Simulation summary

formula	space group	method	calculated band gap [eV]	experiment
ordered K₀.₂Na₀.₈Cl	R3̄m	HSE06 hybrid DFT	6.49	-
AlTiO₃	R32	HSE06 hybrid DFT	1.63	-
barium tellurite	P1̄	r2SCAN meta-GGA	3.06	BaTeO3 (P21/m): band gap = 3.7 eV (powder, diffuse reflectance)
CaMg₃Ni₂H₈	C2/c	HSE06 hybrid DFT	1.91	-
Li2SeI6	C2/m	HSE06 with spin-orbit coupling	1.45	-
Ag2YBiS4	R-3m	HSE06 hybrid DFT	1.49	-
CuHgAlTe₃	C222₁	HSE06 hybrid DFT	1.29	-
Na3NbO4	C2	r2SCAN meta-GGA	4.40	-
Ag₂MgSe₂	P3̄m1	r2SCAN meta-GGA	0.48	-
RbHgF₃	P2₁/m	HSE06 hybrid DFT	4.05	-
Rb₃NbTe₄	P4̄2₁c	HSE06 hybrid DFT	1.82	-
ordered Ga₀.₇₅Al₀.₂₅	Cm	r2SCAN+rVV10	0.00	-
TlSnF₅	P4/m	HSE06 hybrid DFT	4.93	-
Li₂Hg₃PbBi₄	P4/mmm	r2SCAN+rVV10	0.00	-
Cs₂SrCl₄	I4/mmm	HSE06 hybrid DFT	6.12	-
thorium tritelluride	Cmcm	optB88-vdW	0.00	-
Si₂As₆O₇	R3̄	HSE06 hybrid DFT	3.26	-
RbTl₂BSe₃	P2₁/m	HSE06 hybrid DFT	1.70	-
Ba2MgTeO6	Fm-3m	GW (G₀W₀@r2SCAN)	4.74	-
Li₄Be₂P₂S	I4/mmm	HSE06 hybrid DFT	2.26	-
K₄Li₃Be₃(BF₄)F₁₂	P4̄3n	r2SCAN+rVV10	7.63	-
double half-Heusler Ti₂FeNiSb₂	-	HSE06 hybrid DFT	1.05	-
perite PbBiO₂Cl	-	G0W0 with spin-orbit coupling	3.30	optical gap = 2.45 eV (at an unstated temperature, by diffuse reflectance, on a powder)
Hf₄ON₄	I4/m	r2SCAN meta-GGA	0.00	-